First-principles data

| Compound | Symmetry | System | lab value | Theory | Remark | Result |
|---|---|---|---|---|---|---|
| rhombohedral AgSbTe2 | R-3m | - | - | DFT-PBE | - | average v_F 7.329 10⁵ m/s |
| AuCu3-type YIn3 | - | at 4 GPa | - | DFT-PBEsol | doubtful | average v_F 6.906 10⁵ m/s |
| Ag2CuSn | I-4m2 | - | - | DFT-r2SCAN | doubtful | average v_F 9.856 10⁵ m/s |
| rock-salt ZnSe | - | - | ZnSe (F-43m): shear modulus 29.1 GPa, Young's modulus 71 GPa (Kodak Irtran 4), longitudinal speed of sound 4.58 km/s; ZnSe (sphalerite, F-43m): Poisson's ratio 0.28 (CVD material) | DFT-PBEsol | - | average v_F 5.138 10⁵ m/s; modulus of rigidity (Hill average) 38.48 GPa; isotropic Young's modulus in the Voigt–Reuss–Hill (VRH) scheme 100.0 GPa; relative energy vs. the sphalerite-type polymorph 258.0 meV/atom; Hill-averaged Poisson ratio 0.299; polycrystalline longitudinal sound velocity 4.535 km s⁻¹ |
| trigonal TiCuAl2 | P3m1 | - | - | DFT-r2SCAN | doubtful | average v_F 2.634 10⁵ m/s |
| hexagonal SbI | P63/mmc | - | - | DFT-PBE | doubtful | average v_F 6.780 10⁵ m/s |
| NiAs-type VP | - | - | - | DFT (LDA) | doubtful | average v_F 2.499 10⁵ m/s |
| breithauptite (NiSb) | - | at 10 GPa | - | DFT-PBE | doubtful | average v_F 6.743 10⁵ m/s |